crystal & symmetry & expt. & method & result \\
\hline
Rh$_{5}$IrPt$_{4}$ & P4/mmm & - & DFT-r2SCAN & worst-axis ρ$_{0λ}$ 7.87 ×10⁻¹⁶ Ω m²; transport spin polarization -11 % \\
KNaTiO$_{3}$ & C2/c & - & DFT-r2SCAN & electron effective mass m$_{e}$* along the c direction 3.8 m_0; electron effective mass perpendicular to the bc plane 4.2 m_0; electron effective mass along [010] 36 m_0 \\
Ca$_{3}$ZrNb$_{2}$N$_{6}$ & C2/m & - & DFT-r2SCAN & position of the reflectivity dip 720 nm; reflectivity at the dip wavelength 8 % \\
Nb3Zn3N & Fd-3m & - & DFT-r2SCAN & K$_{0}$ 185 GPa \\
Ti$_{3}$Ir$_{2}$In$_{3}$ & P-62m & - & DFT-r2SCAN & σ$_{abs}$/V for a small spherical nanoparticle in water at λ = 400–700 nm 12 μm²/μm³; σ$_{abs}$/V for a small spherical nanoparticle in water at λ = 700–1350 nm 3.1 μm²/μm³ \\
Na3CeI4Br2 & No. 5 & - & r2SCAN+U & mean Bader atomic volume of sodium 10.3 Å³; mean Bader atomic volume of cerium 22.0 Å³; mean Bader atomic volume of iodine 55.9 Å³; mean Bader atomic volume of bromine 45.6 Å³ \\
CoAsP & Pmn2$_{1}$ & - & DFT-r2SCAN & NN Co–P separation 2.22 Å; NN Co–As separation 2.34 Å \\
BaNiIrSi2 & I-4m2 & - & DFT-r2SCAN & Ba 5d PDOS at E$_{F}$ (states/eV/Ba atom) 0.35; Ni 3d PDOS at E$_{F}$ (states/eV/Ni atom) 0.59; Ir 5d PDOS at E$_{F}$ (states/eV/Ir atom) 0.47; Si 3p PDOS at E$_{F}$ (states/eV/Si atom) 0.36 \\
TaNiRh$_{2}$ & P4/mmm & - & DFT-r2SCAN & ħω_p (intraband, unscreened) 4.27 eV; lowest principal unscreened plasma frequency 3.80 eV; lowest bulk plasmon energy 9.77 eV; solar absorptivity of the opaque material 41 %; daylight transmission at 10 nm thickness 9 %; bandwidth of hyperbolic dispersion 0.00 eV \\
GeAt$_{2}$ & P-3m1 & - & DFT-HSE06 & calculated lowest direct bandgap 1.78 eV; bandgap calculated with spin–orbit coupling (SOC) 1.09 eV; calculated SOC-corrected minimum direct gap 1.09 eV \\
LiAuCl$_{4}$ & C2/c & - & DFT-r2SCAN & elastic modulus c$_{46}$ 2.6 GPa \\
Zr$_{5}$Au$_{3}$B & P6$_{3}$/mcm & - & DFT-r2SCAN & V$_{zz}$(B) 0.91 ×10²¹ V/m²; asymmetry parameter of the electric field gradient at B 0.00; unsigned quadrupole coupling constant (QCC) of B 0.893 MHz; highest nuclear quadrupole resonance frequency of boron 0.446 MHz \\
Cr$_{2}$Ti$_{3}$Nb(PO$_{4}$)$_{6}$ & P1 & - & r2SCAN+U & elastic modulus c$_{45}$ 5.2 GPa; elastic modulus c$_{46}$ 3.5 GPa; elastic modulus c$_{56}$ -3.9 GPa \\
NaAgPb$_{2}$Br$_{6}$ & R3 & - & r2SCAN+rVV10 & splitting of the top two valence bands 0.00 eV \\
ZrSn(PO$_{4}$)$_{2}$ & C2/m & - & DFT-r2SCAN & Zr 4d orbital occupancy per atom 1.7; normalized first moment of the occupied Zr 4d projected density of states about the VBM -4.76 eV; Sn 5s orbital occupancy per atom 1.9; normalized first moment of the occupied Sn 5s projected density of states about the VBM -3.36 eV; Sn 5p orbital occupancy per atom 0.8; normalized first moment of the occupied Sn 5p projected density of states about the VBM -4.04 eV \\
LaGaAl$_{2}$ & Ama2 & - & DFT-r2SCAN & unsigned quadrupole coupling constant (QCC) of Ga 7.40 MHz; highest nuclear quadrupole resonance frequency of gallium 3.94 MHz \\
TlZnPdF$_{6}$ & Imma & - & DFT-r2SCAN & V$_{zz}$(Tl) -6.47 ×10²¹ V/m²; asymmetry parameter of the electric field gradient at Tl 0.20; V$_{zz}$(Zn) -4.35 ×10²¹ V/m²; asymmetry parameter of the electric field gradient at Zn 0.29; unsigned quadrupole coupling constant (QCC) of Zn 12.8 MHz; highest nuclear quadrupole resonance frequency of zinc 3.79 MHz \\
BaCuBi & P6$_{3}$/mmc & - & r2SCAN+rVV10 & elastic modulus c$_{11}$ 97.9 GPa; elastic modulus c$_{12}$ 31.1 GPa; elastic modulus c$_{13}$ 24.3 GPa; elastic modulus c$_{33}$ 64.1 GPa; elastic modulus c$_{44}$ 28.9 GPa \\
Sr$_{2}$MgAu$_{2}$Zn & Ibam & - & DFT-r2SCAN & mean Bader atomic volume of strontium 21.8 Å³; mean Bader atomic volume of magnesium 7.7 Å³; mean Bader atomic volume of gold 42.0 Å³; mean Bader atomic volume of zinc 18.1 Å³ \\
Bi$_{5}$Os$_{2}$O$_{12}$ & C2/m & - & DFT-r2SCAN & electron effective mass m$_{e}$* at 3° from a 7.1 m_0; electron effective mass along [010] 15 m_0; effective electron mass at 3° to the ab-plane normal 32 m_0 \\
Ni$_{2}$FeGe & P2$_{1}$/m & Ni2FeGe (alloy, Pm-3m): formation enthalpy = -103.2 kJ/mol (high-temperature direct reaction calorimetry) & DFT-r2SCAN & enthalpy of formation -0.14 eV atom⁻¹ \\
CrPSe2S2 & C2/m & - & r2SCAN+rVV10 & average electron effective mass 0.81 m_0 \\
Pu$_{3}$Al & Pm-3m & - & DFT-r2SCAN & magnetization 2.04 T; spin polarisation at the Fermi level 9 % \\
Hf$_{2}$RuGa$_{3}$ & P6$_{3}$/mmc & - & DFT-r2SCAN & average Bader charge of Hf 1.27 e; average Bader charge of Ru -1.41 e; average Bader charge of Ga -0.38 e \\